Calculated properties

compound	space group	system	functional	remark	result	measured
amorphous SiO2 with 1.4 free OH per nm²	-	etch step (*O)3SiF + HF(g) + H2O(g) → (*O)2SiF2 + *OH + H2O(g) (HF breaking the Si-O back bond, with H2O as the proton's relay), at the Si that starts bonded to F at 1.58, O at 1.62, O at 1.64 and O at 1.66 Å, whose 1.66 Å bond breaks, 1.45 nm² cell	r2SCAN+rVV10	this method missed its lab check on barriers; one patch of a glass that a learned potential made; one site of one small amorphous model; other bonds change too; the surface is metastable, as it has a lower form	overall barrier height (greatest energy of any state above any preceding one, desorption steps included) 0.54 eV	-
the reaction Al(CH3CH(CH2)CH3)2(Me-amd)* → Al(CH3CH(CH2)CH3)2* + Me-amd* on Al/Ni-terminated NiAl(110)	-	Me-amd: N,N'-dimethylacetamidinate	harmonic transition-state theory on RPBE//rev-vdW-DF2	the reactant is unbound in this method, so this means little	base-10 logarithm of the forward reaction rate constant in s⁻¹ at 200 °C 10.5; base-10 logarithm of the forward reaction rate constant in s⁻¹ at 300 °C 10.9; base-10 logarithm of the forward reaction rate constant in s⁻¹ at 400 °C 11.2	-
bare Ru(0001)	-	reaction Hacac → C5H7O2* + H* (by C-H scission; Hacac = acetylacetone (enol)), 1.01 nm² cell	rev-vdW-DF2//r2SCAN+rVV10	not checked against measurements	reaction energy with the products still adsorbed and the surface annealed, referenced to the separated reactants -2.44 eV	-
CoAl	Pm-3m	free-standing 3.02 nm thick (111) film, 37 atomic layers, both faces Al-terminated	RPBE on rescaled PBEsol geometries	this method missed its lab check on elements' work functions	work function 4.52 eV	-
amorphous InGaZnO4 of low density (4.75 g/cm³)	-	O atom (bonded to 2 In and 1 Ga at 1.82 to 2.15 Å), defect-free, quenched sample 2	r2SCAN with semicore states	such values missed their lab check; a learned potential made the glass	¹⁷O quadrupolar coupling constant C_Q 4.86 MHz	-
O vacancy near the interfaces of HfO<sub>2</sub> over SiO<sub>2</sub> on Si(001)	-	0.7 Å into the amorphous SiO2 from interface 1, the upper (001) face of Si against SiO2, total charge 0, reaction: Si-Si + HF → Si-F + H-Si	hybrid DFT (HSE06)	one path at one site in one model; an end point may not be fully relaxed; not checked against measurements	activation energy for the reverse reaction, E<sub>a</sub>,r 2.83 eV	-
gas-phase dissociative ionization e⁻ + IrCp(CO)(OH2) → IrCp(CO)⁺ + H2O + 2 e⁻	-	-	r2SCAN-D4//ωB97X-D3(BJ)	not checked against measurements	E<sub>th</sub> (thermochemical, 0 K) 7.84 eV	-
unsupported (101) nanosheet comprising 5 cationic layers of t-ZrO<sub>2</sub> (P42/nmc)	-	indices for (a, b, c) = (3.6, 3.6, 5.2) Å, substitutional NH on O sites, 4 per 45 Å² on each side	one-shot HSE06 on r2SCAN+rVV10 orbitals and geometries	not checked against measurements; sensitive to the arrangement of H	ionisation energy change ΔIE from the bare film (bulk band-edge reference, two-face average) -1.62 eV	-
CHNH2 adsorbed on Mo(321)	-	-	optB88-vdW//rev-vdW-DF2	the same calculation in rev-vdW-DF2 missed its lab check	ΔE<sub>form</sub> with CH<sub>4</sub>, NH<sub>3</sub> and H<sub>2</sub> gases as the energy reference 0.37 eV	-
gas-phase ligand exchange Mo(CH2CHCH2)Cp(CO)2 + Si2H6 → MoHCp(CO)2 + CH2CHCH2SiH2SiH3	-	-	ωB97M-V//ωB97X-D3(BJ)	not checked against measurements	enthalpic barrier at 298 K from infinitely separated reactants along the singlet reaction path 160.9 kJ/mol	-
SiHCl + I channel of gas-phase SiHClI dissociation	-	-	CCSD(T)//ωB97X-D3(BJ)	not checked against measurements	bond dissociation energy at 0 K 1.81 eV	-
AlN (wurtzite), Lu content 33.3% of cation sites	-	(0001) epitaxial film, +1% biaxial strain, alloy modeled by one Al<sub>32</sub>Lu<sub>16</sub>N<sub>48</sub> SQS	r2SCAN+rVV10	-	Bader charge of Al (average) 2.49 e; Bader charge of Lu (average) 1.93 e; Bader charge of N (average) -2.30 e	-
fcc Cu(100) capped with a thin melt-quenched Ru layer	-	areal atomic density of layer 30 nm⁻², 2 samples averaged, 102 Å² periodic surface cell	DFT (r2SCAN)	a learned potential made the layer	average Cu-Ru bonding distance, added atoms to substrate atoms 2.75 Å	-
AlN(10-10) (clean surface)	-	surface Al atom (bonded to 3 N, and to C of the adsorbate; 0.1 Å above the adsorbate-free surface's top heavy atom; one of 2 alike) beside reacted InMe3 (split into CH3In (on N) and 2 × CH3 (on Al)), at a coverage of 1.08/nm²	PBEsol ΔSCF on r2SCAN+rVV10 geometries	its lab check passed, but had no case like this; its calibration, in a metal, may not carry over; other products may be lower	binding energy E<sub>b</sub> of the aluminum 2p3/2 level with respect to the vacuum level of the surface without adsorbates (calibrated to one measured line) 77.49 eV	-
one Pd atom on free-standing graphene with a divacancy whose 4 rim atoms are alternately substituted by N and O	-	-	rev-vdW-DF2 on r2SCAN+rVV10 geometries	not checked against measurements; may not be converged; leaving the opening costs more	activation energy for penetration of the sheet from its lowest-energy site 0.44 eV	-
rutile TiO2	-	(111) film strained 25% of the way to the lattice of MoO2, space group C2/c, the ideal rutile cell's axes a ≤ b, single domain at 0 K and fixed strain	r2SCAN+rVV10 with PBEsol's Born charges and ε∞	this method missed its lab check; undoped rutile TiO2 comes out much too soft	mean static dielectric constant ε<sub>0</sub> 224; through-thickness static relative permittivity 246; total (electronic + ionic) dielectric constant along a 169; static permittivity ε<sub>b</sub> 169; static relative permittivity along the c axis 336	-
gas-phase reaction AsH2(vinyl) → AsH + C2H4	-	-	r2SCAN-D4//PBE0-D3(BJ)	not checked against measurements; the products need a change of spin	ΔH‡_298K for a single step 151.6 kJ/mol	-
BN	F-43m	slip by 1/2[1-10] on (111), in the glide set	DFT (r2SCAN)	not checked against measurements; the true top may lie between two points	γ<sub>usf</sub>, relaxed parallel as well as perpendicular to the slip plane 3566 mJ/m²; normalised shear displacement at the peak of the γ-line, relaxed laterally and along the normal 0.75	-
adsorbate-free CoSi<sub>2</sub>(111) cut to expose an intact Si-Co-Si sandwich layer	-	surface Co atom (bonded to 7 Si, and to W of the adsorbate; 0.2 Å below the adsorbate-free surface's top heavy atom) beside reacted WF6 (split into F5W (on Co and Si) and F (on Si)), at a coverage of 0.91/nm²	RPBE ΔSCF on r2SCAN+rVV10 geometries	its lab check passed, but had no case like this; its calibration, in a metal, may not carry over; other products may be lower	BE(Co 2p3/2) relative to the Fermi edge with single-line experimental calibration 779.29 eV	-
protonolysis reaction Zn(CH<sub>3</sub>)<sub>2</sub>(g) + HI(g) → Zn(CH<sub>3</sub>)I(g) + CH<sub>4</sub>(g)	-	-	transition-state theory with Eckart tunneling on PW6B95-D3(BJ)//ωB97X-D3(BJ)	the same calculation in ωB97M-V missed its lab check on rates	log10(k<sub>∞</sub>/cm³ molecule⁻¹ s⁻¹) at 100 °C -16.5; log10(k<sub>∞</sub>/cm³ molecule⁻¹ s⁻¹) at 200 °C -15.7; log10(k<sub>∞</sub>/cm³ molecule⁻¹ s⁻¹) at 300 °C -15.1; log10(k<sub>∞</sub>/cm³ molecule⁻¹ s⁻¹) at 400 °C -14.7	-
rhombohedral IrF<sub>3</sub>	R-3c, rhombohedral	-	optB88-vdW//rev-vdW-DF2	not checked against measurements	formation enthalpy -1.5 eV per atom	formation enthalpy = -1013 kJ/mol for Ir2F6 (0 K)
zincblende GaAs	-	Sb on the Ga site (Sb<sub>Ga</sub>), electrically neutral	HSE06 (partly with r2SCAN force constants) + T-matrix	not checked against measurements; rough, as its electronic state depends on the k-points; the force constants are rough	resonant frequency of phonon–defect scattering 0.89 THz	-
substrate-free HfO<sub>2</sub> film with a thickness of 7 cation layers, cut parallel to the (110) plane of the polar Pca21 crystal	-	polar axis along c, clean surfaces	r2SCAN on r2SCAN+rVV10 geometries	not checked against measurements	surface formation energy (mean of both faces) 1.9 J/m²; ΔE vs. bulk monoclinic (P21/c) 680.8 meV per cation; relative energy of the parent bulk polymorph, referenced to bulk monoclinic P21/c 61.7 meV per cation; magnitude of the vacuum-level step across the film 0.13 eV	-
Rh(cyclo[CCHCHCHCH])(cod) adsorbed on Rh(111)	-	cod: 1,5-cyclooctadiene	r2SCAN+rVV10//rev-vdW-DF2	the same calculation in rev-vdW-DF2 missed its lab check; the slab's lower magnetic state isn't used	reaction energy of formation from solid rhodium, gaseous CH<sub>4</sub> and gaseous H<sub>2</sub> 12.23 eV	-